{"formula": "Cu6BiAsS8", "sg": "F-43m", "xc": "PET-MAD-S 1.6 (machine-learned potential)", "bulk modulus [GPa]": 76}
{"formula": "LaIrPtSi2 (lanthanum iridium platinum silicide)", "sg": "P4/nmm", "case": "(100) slab, 4.2-Å-thick slab", "xc": "HSE", "density of states within about 0.2 eV of the Fermi level [states/eV per atom]": 0.525}
{"formula": "HfTi3Ni3Si5 (hafnium titanium nickel silicide)", "sg": "Pm", "xc": "r2SCAN+SOC", "density of states within about 0.4 eV of the Fermi level [states/eV per atom]": 0.626}
{"formula": "CaBi2S4 (calcium bismuth sulfide)", "sg": "R-3m", "case": "2D sheet, 1-layer-thick film", "xc": "r²SCAN", "electron affinity [eV]": 4.73}
{"formula": "Bi2Te2Se", "sg": "P2_1/m", "xc": "GGA-PBEsol", "volume [Å³/atom]": 32.2}
{"formula": "CaZn3Al", "sg": "I4mm", "case": "In substituting for Zn (4-fold site), 1 in 15", "xc": "SOGGA", "density of states within about 0.4 eV of the Fermi level [states/eV per atom]": 0.406}
{"formula": "intermetallic LaCoRhPt3", "sg": "Imma", "xc": "DFT-LDA", "remark": "not the ground state; doubtful: it includes the strain energy of another functional's geometry", "formation energy [eV/atom]": -0.48}
{"formula": "Sc6PtTe2 (scandium platinum telluride)", "sg": "P-62m", "case": "(10-10) slab, 20.1-Å-thick slab", "xc": "GGA-PBEsol", "work function [eV]": 3.36}
{"formula": "ordered Ta0.875Nb0.125", "sg": "I4/mmm", "case": "(100) slab, 7.0-Å-thick slab", "xc": "r²SCAN", "remark": "doubtful", "density of states within about 0.2 eV of the Fermi level [states/eV per atom]": 1.215}
{"formula": "LiAlSe2 (lithium aluminum selenide)", "sg": "I-42d", "case": "germanium incorporated on the aluminum sublattice (GeAl), doped with 25% germanium", "measured": "undoped LiAlSe2 (Pna21): band gap = 3.6 eV (powder, optical band gap)", "xc": "HSE", "computed widest gap near the Fermi level [eV]": 1.818, "computed gap between filled and empty levels [eV]": 0.000}
{"formula": "intermetallic Mg2CuGa8", "sg": "Cmmm", "case": "tin incorporated on the gallium sublattice (SnGa) (site 2 of 3), 1 of 24 replaced", "xc": "GGA-PBEsol", "substitution energy [eV]": 0.19}
{"formula": "Hf2ZrIrN (hafnium zirconium iridium nitride)", "sg": "Cmcm", "case": "tin incorporated on the iridium sublattice (SnIr), 1 of 6 replaced", "xc": "GGA-PBEsol", "substitution energy [eV]": 1.43}
{"formula": "SnPb3Se4 (tin lead selenide)", "sg": "Cm", "xc": "r2SCAN-L", "remark": "doubtful: so small a gap may close between the k-points", "computed band gap [eV]": 0.07}
{"formula": "KGaH2", "sg": "Cmcm", "case": "(001) surface, 4.5 Å film", "xc": "HISS", "computed smallest direct gap [eV]": 2.150}
{"formula": "intermetallic CaSc2Cu9", "sg": "C2/m", "case": "neutral scandium-on-copper antisite defect (ScCu) (site 3 of 3), 36-atom simulation cell, with respect to the elemental phases", "xc": "DFT-LDA", "remark": "doubtful: it includes the strain energy of another functional's geometry", "formation energy [eV]": 0.03}
{"formula": "intermetallic CrPd2Au6", "sg": "C2/m", "xc": "DFT-LDA", "remark": "not the ground state", "density of states within about 0.2 eV of the Fermi level [states/eV per atom]": 0.479, "spin polarisation near the Fermi level [%]": 28.59, "largest spin moment on one atom [μB]": 3.635}
{"formula": "CaMn3V4O12", "sg": "Im-3", "case": "Fe substituting for V, 1 in 8", "xc": "GGA-PBEsol", "substitution energy [eV]": 3.27}
{"formula": "orthorhombic RuB2", "xc": "WC", "density of states within about 0.2 eV of the Fermi level [states/eV per atom]": 0.214}
{"formula": "CsCNSe", "sg": "Pnma", "case": "(100) slab, 4.0-Å-thick slab", "xc": "HSEsol", "ionization energy [eV]": 6.28}
{"formula": "Fe2Co5Si (iron cobalt silicide)", "sg": "Pbam", "case": "(100) slab, 7.2-Å-thick slab", "xc": "r²SCAN", "density of states within about 0.2 eV of the Fermi level [states/eV per atom]": 0.531, "spin polarisation near the Fermi level [%]": -44.31, "largest spin moment on one atom [μB]": 3.232}
{"formula": "HfFeRhAl", "case": "(110) film, about 9 Å thick", "xc": "GGA-PBEsol", "net magnetic moment [μB/atom]": 0.18}
{"formula": "Pb3SSe2", "sg": "C2/c", "case": "tellurium incorporated on the sulfur sublattice (TeS), 1 of 6 replaced", "xc": "optB88-vdW", "remark": "doubtful: it includes the strain energy of another functional's geometry", "substitution energy [eV]": 0.77}
{"formula": "CsRbK2Lu4P4O2", "sg": "Amm2", "xc": "GGA-PBEsol", "formation energy [eV/atom]": -1.50}
{"formula": "intermetallic MgNb2Rh3", "sg": "P4/mmm", "case": "(110) slab, 6.2-Å-thick slab", "xc": "GGA-PBEsol", "density of states within about 0.2 eV of the Fermi level [states/eV per atom]": 0.884}